Calculated properties

| Crystal | Symmetry | Method | Remark | Result | experimental value |
|---|---|---|---|---|---|
| calcium yttrium scandium selenide CaY2ScSe4 | P2/m, monoclinic | DFT-r2SCAN | - | average partial charge on calcium by Bader partitioning 1.41 e; average partial charge on yttrium by Bader partitioning 1.72 e; average partial charge on scandium by Bader partitioning 1.58 e; average partial charge on selenium by Bader partitioning -1.61 e | - |
| Y3RhIr2Zn2Sn | Amm2, orthorhombic | DFT-r2SCAN | - | dNN(Rh–Sn) 2.64 angstrom; dNN(Rh–Zn) 2.68 angstrom; dNN(Ir–Zn) 2.74 angstrom; dNN(Y–Rh) 2.87 angstrom; dNN(Y–Ir) 2.91 angstrom | - |
| BaRh2(P2O7)2 | P-1, triclinic | DFT-r2SCAN | - | stiffness coefficient c11 202 GPa; stiffness coefficient c12 34.1 GPa; stiffness coefficient c13 1.5 GPa; stiffness coefficient c22 202 GPa; stiffness coefficient c23 3.6 GPa; stiffness coefficient c33 131 GPa | - |
| K2HfSeS2 | Cmcm, orthorhombic | r2SCAN + SOC | - | spin-orbit-induced spin splitting in the valence band 0.00 meV; valence-band spin-splitting coefficient α 0.00 eV Å; spin splitting ΔCB 0.00 meV; linear spin-splitting coefficient of the conduction band 0.00 eV Å | - |
| magnesium aluminum telluride MgAl2Te4 | I-42m, tetragonal | DFT-HSE06 | - | theoretical band gap 2.3 eV | - |
| Ca12MgZn5 intermetallic | Immm, orthorhombic | DFT-r2SCAN | - | principal EFG component Vzz at the Mg site 0.33 ×10²¹ V/m²; asymmetry parameter of the electric field gradient at Mg 0.75; magnitude of CQ(Mg) 1.61 MHz; maximum magnesium nuclear quadrupole resonance (NQR) frequency 0.443 MHz | - |
| Ca2Ir3Al9 | C2/c | DFT-r2SCAN | - | V/N 17 Å3/atom | Ca2Ir3Al9 (Cmcm): volume = 16.87 Å³/atom (293 K, diffraction) |
| K3EuP2S8 | P21 | r2SCAN+rVV10 | - | magnetisation μ0M 0.20 T; degree of spin polarisation at the Fermi energy 84 % | - |
| CrRu2Zn2 | I4/mmm | DFT-r2SCAN | - | V/N 13 Å3/atom | - |
| CaYAsSe | R3m, rhombohedral | r2SCAN+rVV10 | - | occupied Se 4p band center relative to the valence band maximum -3.01 eV | - |
| yttrium aluminum germanide Y4AlGe8 | Pmm2, orthorhombic | DFT-r2SCAN | - | ε1 at 633 nm -6.8; ε2 at 633 nm 22 | - |
| GaP2O6F | C2/c | DFT-r2SCAN | - | electron effective mass at 29° from [101] 0.53 m_0; electron effective mass at 21° from [10−1] 0.60 m_0; me* along b 0.68 m_0 | - |
| ordered K2ZnSn0.5Si0.5 | Amm2, orthorhombic | DFT-HSE06 | - | theoretical band gap 0.7 eV | - |
| SrYAl6 | Pmm2 | DFT-r2SCAN | - | reflectivity at 450 nm 64 %; reflectivity at 550 nm 65 %; reflectivity at 633 nm 65 %; reflectivity at 650 nm 64 % | - |
| V3O5F | Pmn21 | r2SCAN+U shifted to the HSE06 gap | - | refractive index na at 589 nm 3.15; b-axis refractive index at 589 nm 3.11; refractive index for 589 nm light polarised parallel to the c-axis 1.59 | - |
| cesium magnesium chromium sulfide Cs2MgCrS4 | Fddd, orthorhombic | DFT-HSE06 | - | theoretical direct band gap 2.37 eV | - |
| TbRhSn intermetallic | P-62m, hexagonal | DFT-r2SCAN | 4f levels left out | theoretical band gap 0.0 eV | - |
| LiScNiPb intermetallic | F-43m, cubic | DFT-r2SCAN | - | Eg (r2SCAN, no SOC) 0.44 eV | - |
| LaNi2As2 | I4/mmm | DFT-r2SCAN | - | imaginary dielectric function ε2 (interband only) at 0.5 eV 52; imaginary dielectric function ε2 (interband only) at 0.75 eV 46; imaginary dielectric function ε2 (interband only) at 1 eV 30; imaginary dielectric function ε2 (interband only) at 1.25 eV 22; imaginary dielectric function ε2 (interband only) at 1.5 eV 16; imaginary dielectric function ε2 (interband only) at 2 eV 10 | - |
| C4H12CuN8 | P-1 | r2SCAN+rVV10 shifted to the HSE06 gap | - | RI at 589 nm (vibration direction 57° from b) 1.62; n(589 nm) at 29° from c 1.88; n (λ = 589 nm, E at 32° to a) 1.96 | - |
| sodium silver actinium chloride Na2AgAcCl6 | R3, rhombohedral | DFT-HSE06 | - | theoretical band gap 5.2 eV | - |
| barium molybdenum oxide BaMoO4 | P21/m, monoclinic | DFT-r2SCAN | - | modulus of rigidity (G) 14.5 GPa; E 38.3 GPa; Poisson coefficient 0.32; mass per unit volume 4.79 g cm⁻³; bulk modulus (K) 29.6 GPa; universal anisotropy index A^U 4.2 | BaMoO4 (scheelite, I41/a): density = 4.975 g/cm³, bulk modulus = 56 GPa (high-pressure synchrotron powder X-ray diffraction) |
| lanthanum zirconium nickel boride LaZrNi8B2 | P6/mmm, hexagonal | DFT-r2SCAN | - | 3d-projected electron count per Ni site in the occupied bands 8.8; Ni 3d-band center vs. EF (occupied states) -2.29 eV; 2p-projected electron count per B site in the occupied bands 2.8; B 2p-band center vs. EF (occupied states) -4.85 eV | - |
| ordered Sc3GeTe1.5S0.5 | C2/m, monoclinic | DFT-r2SCAN | - | orbital-resolved DOS at EF for Sc 3d (eV⁻¹ per Sc atom) 0.64; orbital-resolved DOS at EF for Ge 4s (eV⁻¹ per Ge atom) 0.003; orbital-resolved DOS at EF for Ge 4p (eV⁻¹ per Ge atom) 0.083; orbital-resolved DOS at EF for Te 5s (eV⁻¹ per Te atom) 0.002; orbital-resolved DOS at EF for Te 5p (eV⁻¹ per Te atom) 0.068; orbital-resolved DOS at EF for S 3p (eV⁻¹ per S atom) 0.028 | - |
| MgMn2Pt3 intermetallic | P4/mmm, tetragonal | DFT-r2SCAN | - | plasma energy ħω_p 3.55 eV; rms electron group velocity at EF 5.72 ×10⁵ m/s; interconnect figure of merit ρλ 24.1 ×10⁻¹⁶ Ω m²; smallest intraband plasma frequency 3.26 eV; largest intraband plasma frequency 4.06 eV; resistivity scaling figure of merit ρλ for the best axis 17.9 ×10⁻¹⁶ Ω m² | - |
| Pd8SnBi2 | Immm | DFT-r2SCAN | - | imaginary dielectric function ε2 (interband only) at 0.5 eV 81; imaginary dielectric function ε2 (interband only) at 0.75 eV 47; imaginary dielectric function ε2 (interband only) at 1 eV 35; imaginary dielectric function ε2 (interband only) at 1.25 eV 29; imaginary dielectric function ε2 (interband only) at 1.5 eV 24; imaginary dielectric function ε2 (interband only) at 2 eV 19 | - |
| ZrCoAl4 intermetallic | Pmma, orthorhombic | DFT-r2SCAN | - | 4d-projected electron count per Zr site in the occupied bands 3.2; Zr 4d-band center vs. EF (occupied states) -2.29 eV; 3d-projected electron count per Co site in the occupied bands 8.1; Co 3d-band center vs. EF (occupied states) -2.18 eV; 3p-projected electron count per Al site in the occupied bands 2.2; Al 3p-band center vs. EF (occupied states) -4.05 eV | - |
| V4Mn3Ga | Pmmm | DFT-r2SCAN | - | formation energy per atom -0.2 eV per atom | - |
| Ba2CaAuO6 | Fm-3m | DFT-r2SCAN | - | net spin moment μS from a spin-orbit calculation 0.82 μB per formula unit | - |
| yttrium magnesium hafnium oxide Y2MgHfO6 | R3, rhombohedral | DFT-HSE06 | - | theoretical band gap 6.4 eV | - |
| EuSc(BO3)2 | R-3, rhombohedral | DFT-r2SCAN | - | magnetisation μ0M 0.62 T | - |
| Cs3TeO3F3 | R3, rhombohedral | DFT-r2SCAN | - | splitting of the top two valence bands 0.11 eV | - |